First-principles data

bcc Rb | PW91 | volume: 74.1 Å^3/atom; vs measured: volume = 88.23 Å³/atom (77 K, diffraction)
In2AlN3 (P-3m1, No. 164), +2.4% uniaxial strain parallel to [0001] | GGA-PBE | volume: 11.7 Å^3/atom
ordered W0.875Mo0.125 (P-4m2, No. 115) | EAM (force field) | volume: 16.6 Å^3/atom
ordered In0.5Al0.5Sb (P-4m2, No. 115) | r²SCAN | volume: 32.2 Å^3/atom
2H-SiC (P63mc), at 20 GPa | SCAN | volume: 9.5 Å^3/atom; vs measured: SiC (P63mc) at ambient pressure: volume = 10.34 Å³/atom (diffraction)
B2NP (Cm) | GFN1-xTB (tight binding) | volume: 9.8 Å^3/atom
ordered AlP0.5As0.5 (P-4m2, No. 115), biaxial ε∥ = +4.5%, (001) plane | RPBE | volume: 23.6 Å^3/atom
CdZnSSe (P3m1, No. 156) | GGA-PBE | volume: 24.9 Å^3/atom
rock-salt SrTe (Fm-3m) | GGA-PBEsol | volume: 36.2 Å^3/atom
wurtzite InN (P63mc) | PET-OMat-S (machine-learned potential) | volume: 16.1 Å^3/atom; vs measured: volume = 15.39 Å³/atom (diffraction)
C54 TiSi2 | r²SCAN | volume: 14.0 Å^3/atom; vs measured: volume = 14.14 Å³/atom (diffraction)
cubic AlP | SCAN | volume: 20.4 Å^3/atom